DFT results

* Ag2SbTe in P-6m2: GGA-PBEsol ρ(300 K) 19.2 uOhm cm
* CsAuMgTe2 in Cmme: HSE average volume per atom 37.0 A^3/atom
* FeSi-type PtAl, uniaxially strained by +2.4% along [111]: HSE theoretical electronic band gap 0.00 eV [experiment: unstrained PtAl (P213): band gap = 0 eV (a metal, no gap)]
* SnTi2S6 in C2/m: r2SCAN+rVV10 conduction-band effective mass 0.71 m_0
* LaLuNb2S8 in I-4: optB88-vdW average volume per atom 23.6 A^3/atom
* HfTiN2S in I4mm: PET-OMAD-S (machine-learned potential) G_VRH 23.61 GPa, VRH-averaged elastic modulus E 66.82 GPa, c11 161.4 GPa, c12 116.6 GPa, c13 101.8 GPa, c33 225.4 GPa
* TaRh2B4 in Immm, +1.5% uniaxial strain along [001]: r²SCAN (remark: without LO-TO splitting) top zone-centre optical mode 722 1/cm
* Al3N2P in P31m: r²SCAN heat of formation -1.07 eV/atom
* CrRh2 in P63/mmc: HSE average DOS within approximately ±0.2 eV of the Fermi level 0.537 states/eV per atom
* Lu2Zr2Ag in I4/mmm: GGA-PBEsol c33 111.4 GPa, c44 50.65 GPa, ν_VRH 0.310, isotropic aggregate VP 3.696 km/s, S-wave velocity of the polycrystalline material 1.939 km/s, θD^el 227.8 K
* SrP2O6 in P-31m: HSE theoretical minimum direct band gap 7.919 eV
* Ag5Sn in R32: rSCAN average DOS within approximately ±0.2 eV of the Fermi level 0.272 states/eV per atom